DFT results

In experiments on unstrained BeSe (F-43m), the electronic permittivity is 6.1. Within PBE+D3(BJ), zinc-blende BeSe in F-43m (-3.6% uniaxial strain along [111], other dimensions held) is found to have a lowest ω_opt(Γ) (< 0 if imaginary) of 538.6 1/cm, an average ε_∞ of 6.125, a directionally averaged long-wavelength refractive index of 2.475 and a double refraction (n_e − n_o) of -0.022.
InGa3Se4 in P3m1 was studied in PET-MAD-S 1.6+D3(BJ) (machine-learned potential), where its lowest ω_opt(Γ) (< 0 if imaginary) equals 18.82 1/cm.
Within EAM (force field), cubic CoPtW6 in Pm-3 is found to have a lowest ω_opt(Γ) (< 0 if imaginary) of 109.2 1/cm.
monoclinic BiO2Rb in C2/c was studied in PBE, where its lowest ω_opt(Γ) (< 0 if imaginary) equals 54.37 1/cm.
rhombohedral bismuth telluride in R-3m ((0001) biaxial strain, ε = -1.6%) was studied in PBE+D3(BJ), where its lowest ω_opt(Γ) (< 0 if imaginary) equals 42.15 1/cm.
Within PBE+D3, Al2AsSb in R3m is found to have a lowest ω_opt(Γ) (< 0 if imaginary) of 60.32 1/cm.
trigonal PbSi5 in P3m1 was studied in SevenNet-0 (machine-learned potential) (remark: doubtful: it relaxed to a cell whose proportions differ from the given one's by over 8%), where its lowest ω_opt(Γ) (< 0 if imaginary) equals 45.79 1/cm.
Within PBE, Ga4P2AsSb in Pm is found to have a lowest ω_opt(Γ) (< 0 if imaginary) of 47.35 1/cm.